Calculated properties

| Crystal | Symmetry | System | Theory | Remark | Result | experiment |
|---|---|---|---|---|---|---|
| rhombohedral ZnMgO2 | #166 | [11-20] axis strained uniaxially by +0.5% | rigid-ion Morse (force field) | - | cell volume per atom 9 Å³/atom | - |
| SbGa4AlN6 | P3m1 | - | PET-OMAD-S (machine-learned potential) | - | formation enthalpy -0.5 eV atom⁻¹ | - |
| hexagonal potassium selenide | #194 | - | HSE06@PBE | - | theoretical E_gap 3.0 eV | - |
| monoclinic SnCoCu2Te4 | #5 | - | TPSS | - | cell volume per atom 28 Å³/atom | - |
| monoclinic Sn2NiCo2S2 | #12 | under biaxial strain of -2.25% in the (001) plane | PBE | - | longest Co bond length in the first coordination shell 2.167 Å; out-of-plane strain normal to (001) 2.091 % | - |
| KYF4 | R-3m | -3.6% uniaxial strain along [11-20] | PBE | - | theoretical E_gap 7.5 eV | - |
| orthorhombic lutetium niobate | #65 | at 1.5 GPa | PBEsol | - | mh* (harmonic average over directions) 2.097 m0 | - |
| monoclinic SnGe2Se3 | #8 | - | PBE | - | formation enthalpy -0.3 eV atom⁻¹ | - |
| monoclinic Sn3SeTe2 | #12 | [010] axis strained uniaxially by +0.8% | PET-MAD-S 1.6 (machine-learned potential) | - | E(ε) − E(0) 0.262 meV per atom; tension-positive uniaxial stress 0.328 GPa | - |
| SnPbSSe | R3m | - | LDA | - | formation enthalpy -0.5 eV atom⁻¹ | - |
| B32 GaLi | - | - | AM05 | - | theoretical E_gap 0.0 eV | - |
| tetragonal SnTiPb2O6 | #123 | - | r2SCAN | - | electron band mass 0.30 m0 | - |
| goethite (HFeO2) | #62 | - | LDA | - | net spin moment 0.0 Bohr magnetons per atom | - |
| SnSi3C2Ge2 | Pmm2 | -1.5% uniaxial strain along [010] | PET-OMAD-S (machine-learned potential) | doubtful: it relaxed to a cell whose proportions differ from the given one's by over 8% | E(ε) − E(0) 1.399 meV per atom; tension-positive uniaxial stress -1.854 GPa | - |
| tetragonal Ga2S2Te | #109 | - | GLLB-SC | - | theoretical E_gap 3.5 eV | - |
| hexagonal Bi5Zn | #189 | at 6 GPa | PBEsol | - | cell volume per atom 26 Å³/atom | - |
| tetragonal ScHF2 | #123 | - | PBE | - | static εr 9 | - |
| tetragonal arsenic pentafluoride | #87 | under biaxial strain of +1.6% in the (001) plane, other dimensions fixed | PBE+D3(BJ) | - | ⟨dNN⟩ 1.762 Å; minimum first-shell distance around As 1.729 Å; longest As bond length in the first coordination shell 1.928 Å | - |
| orthorhombic NbPb2BiO6 | #38 | - | vdW-DF | - | mh* (harmonic average over directions) 0.633 m0 | - |
| KNaO | F-43m | at 20 GPa | r2SCAN | - | cell volume per atom 14 Å³/atom | - |
| trigonal Al2InP2As | #156 | under +1.12% shear between [1-100] and [11-20] | PBE+D3(BJ) | - | mh* (harmonic average over directions) 0.221 m0 | - |
| body-centered cubic tantalum | - | - | PBEsol | - | cell volume per atom 18 Å³/atom | volume = 18.01 Å³/atom (diffraction) |
| rhombohedral ZnPbSeTe | #160 | - | PBEsol | - | density ρ 7.841 g cm⁻³; ⟨dNN⟩ 2.839 Å; lattice parameter a 4.132 Å; length of lattice vector c 20.59 Å; mean distance between the zinc site and the 6 closest atoms 2.786 Å | - |
| tetragonal CuMgPI | #123 | - | PET-OMat-S (machine-learned potential) | - | softest optical mode frequency at q = 0 (negative if unstable) -111.5 cm-1 | - |
| tetragonal ZnAuLa2 | #123 | under biaxial strain of +2.4% in the (001) plane | PBE | - | cell volume per atom 27 Å³/atom | - |
| Sr2AuC | Cmcm | - | LDA | - | cell volume per atom 23 Å³/atom | - |
| trigonal ZrPCl | #156 | under biaxial strain of +1.2% in the (0001) plane | PET-OMAD-S+D3(BJ) (machine-learned potential) | - | E(ε) − E(0) 2.427 meV per atom; mean in-plane stress (negative in compression) 1.473 GPa | - |
| TiCo2Al | P4/mmm | -3% uniaxial strain along [001] | r2SCAN | - | theoretical E_gap 0.0 eV | - |
| L12 Co3Ta | #221 | - | PBEsol | - | B0 273 GPa | - |
| trigonal VHf2O6 | #164 | - | PBEsol | - | near-Fermi-level density of states (DOS, window half-width ≈ 0.2 eV) 0.326 states/eV per atom; spin polarization around the Fermi energy 100 %; largest on-site spin moment 0.878 μ_B | - |
| orthorhombic Sn3MgO4 | #38 | - | r2SCAN | - | density ρ 5.736 g cm⁻³; ⟨dNN⟩ 2.093 Å; lattice parameter a 3.522 Å; lattice parameter b 7.240 Å; length of lattice vector c 10.09 Å; mean distance between the tin site and the 4 closest atoms 2.245 Å | - |
| SnSSe | - | two-dimensional (2D) nanosheet | SevenNet-0 (machine-learned potential) | without LO-TO splitting | highest Γ-point phonon frequency 257 cm-1 | - |